Computed values

DFT-PBEsol predicts that cubic Ta-Ru-Ag compound TaRu2Ag [No. 225] (remark: without LO-TO splitting) has a highest-frequency Γ mode without LO–TO splitting of 207 1/cm.

rSCAN gives a sheet of WTe2 (remark: without LO-TO splitting) a highest-frequency Γ mode without LO–TO splitting of 247 1/cm.

Measurements on ZrSiS (P4/nmm) find a highest zone-centre phonon of 347 cm⁻¹ (tetragonal PbFCl-type, single crystal, 300 K, Raman spectroscopy). DFT-PBE gives tetragonal ZrSiS [No. 129] (remark: without LO-TO splitting) a highest-frequency Γ mode without LO–TO splitting of 341 1/cm.

CHGNet 0.3.0 (machine-learned potential) gives cubic Co-Pt compound CoPt [No. 221] (at a pressure of 6 GPa) (remark: without LO-TO splitting) a highest-frequency Γ mode without LO–TO splitting of 102 1/cm.

PET-OMAD-S (machine-learned potential) predicts that CsKAgLaCl6 [F-43m] (remark: without LO-TO splitting) has a highest-frequency Γ mode without LO–TO splitting of 293 1/cm.

Stillinger-Weber (force field) gives trigonal ordered Zn0.75Hg0.25S0.25Te0.75 [No. 156] (remark: without LO-TO splitting) a highest-frequency Γ mode without LO–TO splitting of 398 1/cm.

SevenNet-l3i5 (machine-learned potential) gives rhombohedral barium scandium niobium oxide BaSc2NbO6 [No. 155] (remark: without LO-TO splitting) a highest-frequency Γ mode without LO–TO splitting of 696 1/cm.

Experimentally, unstrained NbC (Fm-3m) has a zone-centre TO phonon of 17 THz (zone-centre optical mode, TO and LO not distinguished). MACE-MPA-0 (machine-learned potential) predicts that cubic NbC ((111) in-plane biaxial strain of -4.5%) (remark: without LO-TO splitting) has a highest-frequency Γ mode without LO–TO splitting of 503 1/cm.

Stillinger-Weber (force field) gives monoclinic Cd5HgS3Se3 [No. 8] (remark: without LO-TO splitting) a highest-frequency Γ mode without LO–TO splitting of 362 1/cm.

MACE-MPA-0 (machine-learned potential) gives hexagonal cesium gold copper oxide Cs6AuCuO2 [No. 187] (remark: without LO-TO splitting) a highest-frequency Γ mode without LO–TO splitting of 265 1/cm.

In experiments on SiZrO4 (zircon, tetragonal, I41/amd), the highest zone-centre phonon is 1008 cm⁻¹ (Raman spectroscopy). DFT-PBEsol predicts that SiZrO4 [Cmmm] (remark: without LO-TO splitting) has a highest-frequency Γ mode without LO–TO splitting of 837 1/cm.

MACE-MPA-0 (machine-learned potential) gives Sr2PbHfO6 [P4/mmm] (remark: without LO-TO splitting) a highest-frequency Γ mode without LO–TO splitting of 714 1/cm.

PET-OMAD-S (machine-learned potential) gives tetragonal GaAl2PAs2 [No. 119] ((001) in-plane biaxial strain of +1%) (remark: without LO-TO splitting) a highest-frequency Γ mode without LO–TO splitting of 403 1/cm.

DFT (r2SCAN) gives In2AlAs2Sb [P3m1] (-2.4% biaxial strain in the (0001) plane, other dimensions held) (remark: without LO-TO splitting) a highest-frequency Γ mode without LO–TO splitting of 362 1/cm.

DFT-PBEsol gives Sc2AlY3N6 [P2/m] (remark: without LO-TO splitting) a highest-frequency Γ mode without LO–TO splitting of 631 1/cm.

In experiments on Cu2O (Pn-3m), the highest zone-centre phonon is 79 meV, or 637 cm⁻¹ (Γ4- (Γ15-) mode). PBE+D3 predicts that cuprite (Cu2O) (remark: without LO-TO splitting) has a highest-frequency Γ mode without LO–TO splitting of 628 1/cm.

vdW-DF2 gives L12 Ni3Ge (remark: without LO-TO splitting) a highest-frequency Γ mode without LO–TO splitting of 276 1/cm.

DFT (r2SCAN) predicts that tetragonal La2AsF2Cl [No. 99] (remark: without LO-TO splitting) has a highest-frequency Γ mode without LO–TO splitting of 303 1/cm.

PET-MAD-S 1.6 (machine-learned potential) gives tetragonal yttrium gallium nitride YGaN2 [No. 123] (remark: without LO-TO splitting) a highest-frequency Γ mode without LO–TO splitting of 559 1/cm.

DFT (r2SCAN) gives rhombohedral ordered Mg0.5Hg0.5Se0.5Te0.5 [No. 160] (remark: without LO-TO splitting) a highest-frequency Γ mode without LO–TO splitting of 245 1/cm.

Experiment gives unstrained HfO2 (P21/c) a highest zone-centre phonon of 773 cm⁻¹ (Raman scattering). PBE+D3(BJ) predicts that trigonal hafnium oxide HfO2 [No. 164] (+5.4% shear deformation between [11-20] and [0001]) (remark: without LO-TO splitting) has a highest-frequency Γ mode without LO–TO splitting of 556 1/cm.

DFT (r2SCAN) predicts that alpha-Rh2O3 ((0001) in-plane biaxial strain of +0.8%) (remark: without LO-TO splitting) has a highest-frequency Γ mode without LO–TO splitting of 618 1/cm.

In the lab, unstrained Cs2SnCl6 (vacancy-ordered double perovskite, Fm-3m) shows a highest zone-centre phonon of 308 cm⁻¹ (powder, Raman spectroscopy). DFT-PBEsol predicts that vacancy-ordered double perovskite Cs2SnCl6 [No. 225] (+2.4% strain along [001], no Poisson relaxation) (remark: without LO-TO splitting) has a highest-frequency Γ mode without LO–TO splitting of 293 1/cm.

PET-MAD-S 1.6 (machine-learned potential) predicts that Ta3VS10 [Amm2] (remark: without LO-TO splitting) has a highest-frequency Γ mode without LO–TO splitting of 498 1/cm.